Formula & Space group & System & measured & Theory & Remark & Result \\
\hline
AuNbTaHf & I4/mmm & - & - & PBEsol & - & N(E) within ~0.4 eV of EF 0.845 states/eV per atom; isotropic shear modulus μ (Hill approximation) 58.01 GPa; Young's modulus (Voigt–Reuss–Hill average) 156.8 GPa; ω_max(Γ) of the simulation cell 218.1 cm^-1; excess enthalpy over a mechanical mixture of P4/mmm Ta2NbAu and P4/mmm Hf2NbAu -6.421 meV atom⁻¹; Poisson's ratio (Voigt–Reuss–Hill average) 0.352 \\
In2CuAgTe4 & I-42m & - & - & N12 & - & isotropic shear modulus μ (Hill approximation) 17.49 GPa; Young's modulus (Voigt–Reuss–Hill average) 46.19 GPa; elastic stiffness coefficient c11 57.71 GPa; elastic stiffness coefficient c12 36.12 GPa; elastic stiffness coefficient c13 35.57 GPa; elastic stiffness coefficient c33 56.83 GPa \\
CsInTe2 & C2 & - & - & r2SCAN & - & electron band mass 1.27 m0 \\
BiSeO & I4/mmm & - & - & PBEsol & - & formation energy per atom -0.83 eV/atom \\
CO2 & R-3m & at 1.5 GPa & CO2 (alpha-CO2 (cubic), Pa-3): highest zone-centre phonon 2344 cm⁻¹ (film, 65 K, infrared transmission spectroscopy) & PBEsol+D3(BJ) & without LO-TO splitting & highest phonon wavenumber at q = 0 (without LO–TO splitting) 2309 cm^-1 \\
V4Si3Ge & R3 & - & - & PBEsol & - & V/N 13.2 A^3/atom \\
TaNb5 & C2/m & - & - & HSE06 & - & formation energy per atom 0.00 eV/atom \\
TaPt2 & Immm & at 6 GPa & - & PBEsol & - & N(E) within ~0.2 eV of EF 0.490 states/eV per atom; avg. Fermi velocity vF 6.416 10⁵ m/s \\